First-principles data

HSE06@PBE run on Ge2SeTe (space group P21/m) finished: calculated energy gap = 0.39 eV
PBE+D3(BJ) run on SbI3ClF7 (space group P1) finished: formation enthalpy = -1.55 eV atom⁻¹
DFT (LDA) run on MgCd2Zn3O6 (space group P31m) finished: hole effective mass (harmonic mean over directions) = 0.368 m₀, ΔE_mix vs. P3m1 CdZnO2 and P3m1 MgZnO2 = -6.527 meV atom⁻¹
DFT-HSE06 run on Sc3B2Al3N8 (space group Pm) finished: calculated energy gap = 3.21 eV
PET-OMat-S (machine-learned potential) run on V2MnFe (space group P4/mmm), (110) surface, film thickness 6.0 Å finished: surface energy per unit area = 2.72 J/m2
r²SCAN+D3(BJ)-ATM run on orthorhombic ruthenium diboride, (100) surface, film thickness 8.5 Å finished: density of states within about 0.2 eV of the Fermi energy = 0.267 states/eV per atom
PET-OMAD-S+D3(BJ) (machine-learned potential) run on Zn2In2S5 (space group P6_3mc), two-dimensional (2D) nanosheet, 1-layer-thick film finished: formation enthalpy = -0.62 eV atom⁻¹
HSE06@PBE run on aluminum nitride (AlN) (space group F-43m) finished: calculated direct gap E_g,dir = 5.311 eV; vs measured: AlN (F-43m): smallest direct gap 5.93 eV (film, spectroscopic ellipsometry)
PBEsol+D3(BJ) run on In6PAs5 (space group P3m1), Sb substituting for As (Sb_{As}) (site 2 of 5), 1-in-20 replacement finished: calculated HOMO-LUMO energy gap ΔE_HL = 0.000 eV
DFT-PBEsol run on ZrMoP2 (space group P-6m2) finished: formation enthalpy = -1.04 eV atom⁻¹
DFT-PBEsol run on PbAlGaO4 (space group Cc) finished: ΔE_mix vs. Ama2 PbGa2O4 and Ama2 PbAl2O4 = 4.301 meV atom⁻¹
PBE+D3(BJ) run on antimony triselenide (Sb2Se3) (space group Pnma) finished: unit-cell parameter a = 11.70 Å, b = 3.989 Å, unit-cell edge length c = 11.34 Å, ρ = 6.032 g/cc, mean nearest-neighbour (NN) spacing = 2.687 Å, mean interlayer distance = 5.848 Å; vs measured: a = 11.77, b = 3.962, c = 11.62 Å (diffraction, on the paper's own axes), density 5.81 g/cm³ (orthorhombic)
PET-MAD-S 1.6 (machine-learned potential) run on TaNbO5 (space group Pm), Zr substituting for Nb (Zr_{Nb}), 1-in-4 replacement finished: substitution energy E_sub = -0.26 eV
DFT-r2SCAN run on Ni3Fe, thin (111)-oriented layer, ca. 8 Å thick finished: density of states within about 0.2 eV of the Fermi energy = 0.540 states/eV per atom, maximum local spin moment = 3.187 μB
HSE06@PBE run on HfZrSn2O8 (space group I-4) finished: calculated energy gap = 4.61 eV
DFT-PBEsol run on IrAl, (110) film, about 11 Å thick, with Pt for the outermost Al finished: density of states within about 0.2 eV of the Fermi energy = 0.554 states/eV per atom
rVV10 run on W3MoSe7Te (space group Cm), neutral Mo antisite on the Se site (Mo_{Se}) (site 3 of 7), supercell size: 24 atoms, reference: pure elements finished: formation energy = 4.73 eV
PET-OMat-S (machine-learned potential) run on FeNiSi2 (space group P2_1) finished: formation enthalpy = -0.53 eV atom⁻¹
rVV10 run on Hf5Al2C3 (space group R-3m), Nb substituting for Hf (Nb_{Hf}) (site 3 of 3), Nb doping level: 20% finished: density of states within about 0.4 eV of the Fermi energy = 0.307 states/eV per atom
DFT-r2SCAN run on tr6-calcium disilicide, (11-20) surface, film thickness 3.9 Å (remark: doubtful: it includes the strain energy of another functional's geometry) finished: surface energy per unit area = 0.91 J/m2
DFT-PBEsol run on Co3Sn2S2 (space group R-3m), neutral S vacancy, 28-atom cell finished: average outward breathing displacement of the defect's nearest neighbours = -0.029 Å, largest atomic shift in the host crystal = 0.135 Å
DFT-PBE run on MnFeCo6 (space group Pmm2), Ni substituting for Co (site 5 of 6), 1 in 24 (remark: doubtful) finished: unit-cell parameter a = 2.495 Å, b = 4.027 Å, unit-cell edge length c = 8.688 Å, mean dopant-site bond length (CN = 12) = 2.493 Å, relative change in volume per atom = 0.248 %
DFT-PBEsol run on wurtzite indium arsenide (space group P6_3mc), (10-10) surface, film thickness 7.4 Å finished: ionization potential (IP) = 4.93 eV; vs measured: InAs (F-43m): ionisation energy 5.31 eV (photothreshold)
PBE0 run on AlBNP (space group P3m1) finished: calculated maximum gap around the Fermi energy = 1.863 eV, calculated HOMO-LUMO energy gap ΔE_HL = 1.863 eV